hybrid DFT (HSE06) predicts that Te2SeO7 (Pmn2_1, No. 31) has a theoretical band gap E_g of 4.5 eV.
DD-RSH-CAM with spin-orbit coupling predicts that Cd2SiO4 (I-42m, No. 121) has a theoretical band gap E_g of 5.4 eV.
hybrid DFT (HSE06) gives ordered Cd0.5Zn0.5Te (I-42d, No. 122) a theoretical band gap E_g of 1.9 eV.
r2SCAN+U predicts that layered Li2MnO3 (C2/m, No. 12) has a theoretical band gap E_g of 2.9 eV. Measurements on it find an optical gap of 2.03 eV (roughly, at an unstated temperature, from the optical absorption edge).